Within HSE06 hybrid DFT, ScNaNb2O7 (C2, No. 5) is found to have a mean distance from Nb to its 4 nearest neighbours of 1.863 Å.
Within r2SCAN meta-GGA, NaFeGe2O6 (C2/c) (remark: not the ground state) is found to have a shortest distance between two atoms of 1.730 Å.
Within sX-LDA, a SrH2PbO2Br2(010) slab (Cm, No. 8) (8.1-Å-thick slab) is found to have an electron affinity of 2.39 eV.
Ba2CuAuO4 (P4/mmm, No. 123) was studied in HSE12s, where its largest spin moment on one atom equals 0.678 μB.
A cadmium substitutional on aluminum (Cd_Al) in CaGa3Al (I4mm, No. 107) (1-in-9 replacement) was studied in GGA-PBEsol, where its substitution energy equals 0.09 eV.
Within r2SCAN+D3(BJ)-ATM, Y4N3 (R-3m, No. 166) (remark: doubtful: it includes the strain energy of another functional's geometry) is found to have a formation energy of -1.73 eV per atom.
Within r2SCAN meta-GGA, the (100) surface of ScGeSe (P4/nmm) (7.3 Å film) is found to have an electron affinity of 4.88 eV.
Within r2SCAN meta-GGA, a NbMnIrAl(110) slab (F-43m, No. 216) (4.3-Å-thick slab) is found to have a magnetic moment of 1.00 μB per atom.
Within r2SCAN+rVV10, YIn5O9 (Cm, No. 8) (remark: doubtful: it includes the strain energy of another functional's geometry) is found to have an energy of mixing from Y2O3 and In2O3 in the C2/m structure of 0.816 meV/atom.
A bismuth substitutional on platinum (Bi_Pt) in CoPt3 (Pm-3m, No. 221) (1-in-24 replacement) was studied in DFT-LDA, where its density of states within about 0.4 eV of the Fermi level equals 1.372 states/eV per atom, its spin polarisation near the Fermi level equals -44.56 %, its net spin moment of the cell equals 19.64 μB and its largest spin moment on one atom equals 1.757 μB.
Within PBEsol+DMFT, Al substituting for Co in Mn2CoB2 (Cmmm) (1 in 6) is found to have a largest lasting moment of a d shell in the paramagnet of 1.838 μB and a largest instantaneous moment of a d shell of 2.581 μB.
Within r2SCAN+rVV10, a nickel substitutional on cobalt (Ni_Co) in Y4CoCu3 (Pmm2, No. 25) (1-in-4 replacement) (remark: doubtful: it includes the strain energy of another functional's geometry) is found to have a substitution energy of -0.87 eV.
Within HSE06 hybrid DFT, an ordered Sc2In0.5Ga0.5N(11-20) slab (P-6m2, No. 187) (8.0-Å-thick slab) is found to have a theoretical band gap of 0.00 eV.
A neutral As vacancy (site 2 of 4) in Ga2Al5BAs8 (Fmm2) (32-atom cell) was studied in GGA-PBEsol, where its largest spin moment on one atom equals 0.090 μB.
Within r2SCAN meta-GGA, an ordered Cd0.25Zn0.75Te(11-20) slab (R3m, No. 160) (6.5-Å-thick slab) is found to have a theoretical smallest direct gap of 2.146 eV.
Within HSEsol, Hf3Ir3GaGe2 (P-62m, No. 189) is found to have a density of states within about 0.2 eV of the Fermi level of 0.280 states/eV per atom.
Within HSE06 hybrid DFT, a silver substitutional on selenium (Ag_Se) (site 1 of 2) in epsilon-indium(II) selenide (1-in-16 replacement) (remark: doubtful) is found to have a theoretical widest gap near the Fermi level of 0.784 eV, a net spin moment of the cell of 0.500 μB and a largest spin moment on one atom of 0.041 μB. Experimentally, undoped InSe (P-6m2) has a band gap of 1.31 eV (4 K, near-band-edge photoluminescence peak).
Within r2SCAN meta-GGA, platinum monosilicide (I4/mcm, No. 140) is found to have a density of states within about 0.2 eV of the Fermi level of 0.168 states/eV per atom.
Fe7GaAl4 (P-3m1, No. 164) was studied in GGA-PBEsol, where its lattice constant a equals 4.043 Å, its lattice constant c equals 10.09 Å, its density equals 6.610 g/cm³, its mean distance to the nearest neighbour equals 2.428 Å and its shortest distance between two atoms equals 2.395 Å.
The (100) surface of AuAl (Pnma) (15.5 Å film) was studied in r2SCAN meta-GGA, where its density of states within about 0.2 eV of the Fermi level equals 0.257 states/eV per atom.
ordered K0.5Rb0.5UO3 (Fm-3m, No. 225) was studied in SevenNet-l3i5 (machine-learned potential), where its volume equals 16.4 Å³ per atom.
Within HSE06 hybrid DFT, Ba4SO3 (Cmce, No. 64) is found to have a formation energy of -2.39 eV per atom.
A (001)-oriented film of ordered LaP0.8As0.2 (film thickness ~11 Å, {110}-oriented with respect to the parent cubic axes, Ce in place of the outermost La) was studied in GGA-PBEsol, where its mean distance to the nearest neighbour equals 2.878 Å, its height between the outermost atoms equals 8.321 Å and its distance from a replaced site to the nearest atom of the rest of the film equals 2.797 Å.
a Co2PdSi2(100) slab (P4/mbm, No. 127) (13.2-Å-thick slab) was studied in HSE06 hybrid DFT, where its theoretical band gap equals 0.00 eV.
A copper substitutional on magnesium (Cu_Mg) (site 2 of 2) in dimagnesium silicate (P-3m1, No. 164) (1-in-12 replacement) was studied in GGA-PBEsol, where its net spin moment of the cell equals 1 μB and its largest spin moment on one atom equals 0.605 μB.
a SrMg2Ir2(100) slab (I4/mmm, No. 139) (10.9-Å-thick slab) was studied in N12, where its work function equals 3.53 eV.
Within PBEsol+SOC, CuO (P42/mmc) is found to have a density of states within about 0.4 eV of the Fermi level of 0.572 states/eV per atom.
A neutral missing scandium atom (v_Sc) in LaScNi2Sn2 (C2/m, No. 12) (24-site supercell) was studied in HSE06 hybrid DFT, where its density of states within about 0.4 eV of the Fermi level equals 0.499 states/eV per atom.
Within DFT-LDA, a neutral missing sodium atom (v_Na) (site 2 of 2) in Na2MnSnSe4 (I-4, No. 82) (32-site supercell) (remark: doubtful) is found to have a net spin moment of the cell of 0.158 μB and a largest spin moment on one atom of 4.170 μB.
SrSiV2O8 (P-3, No. 147) was studied in GGA-PBEsol, where its theoretical band gap equals 2.95 eV.
Within DFT-LDA, the (100) surface of FeCo4Ni8 (C2/m) (11.6 Å film) is found to have a density of states within about 0.2 eV of the Fermi level of 1.249 states/eV per atom, a spin polarisation near the Fermi level of -75.16 % and a largest spin moment on one atom of 2.556 μB.
Within r2SCAN meta-GGA, a copper substitutional on nickel (Cu_Ni) in Li2NiO6I (R3, No. 146) (1-in-4 replacement) is found to have a density of states within about 0.4 eV of the Fermi level of 0.191 states/eV per atom, a spin polarisation near the Fermi level of 55.53 %, a net spin moment of the cell of 5 μB and a largest spin moment on one atom of 0.998 μB.